CsCl-type CoFe; AM05; average volume per atom: 11 Å³ per atom [observed: volume 11.66 Å³/atom (diffraction)]
In₃GaAl₂N₆ [#156], +1.6% uniaxial strain along [11-20]; PBE; average volume per atom: 14 Å³ per atom
NbVO5 [Cm]; PBEsol; average volume per atom: 13 Å³ per atom
Au [#229]; LAK; average volume per atom: 19 Å³ per atom [observed: Au (Fm-3m): volume 16.88 Å³/atom (293 K, diffraction)]
NaCuSe [#129]; PBEsol; average volume per atom: 18 Å³ per atom [observed: volume 19.11 Å³/atom (diffraction)]
Cd₃ZnO₄ [#2], C2/m order; MACE-MPA-0 (machine-learned potential); average volume per atom: 13 Å³ per atom
Fe₂CoNi [#225], at 6 GPa; PET-OMat-S (machine-learned potential); average volume per atom: 11 Å³ per atom
ZrRuSi [P-62m], +1% biaxial strain in the (11-20) plane; PET-MAD-S 1.6 (machine-learned potential); average volume per atom: 16 Å³ per atom [observed: unstrained ZrRuSi (P-62m): volume 15.78 Å³/atom (diffraction)]
CuAu-ordered GaAlN2 [P-4m2], -3% uniaxial strain along [001]; PBE; average volume per atom: 11 Å³ per atom
Na3SbSeS3 [R3m]; r2SCAN; average volume per atom: 24 Å³ per atom
L12 Pt₃Ni, -0.5% biaxial strain in the (001) plane; SevenNet-l3i5 (machine-learned potential); average volume per atom: 15 Å³ per atom
BiVO4 [P4/nbm]; r2SCAN; average volume per atom: 13 Å³ per atom [observed: BiVO4 (Pbcn): volume 13.46 Å³/atom (diffraction)]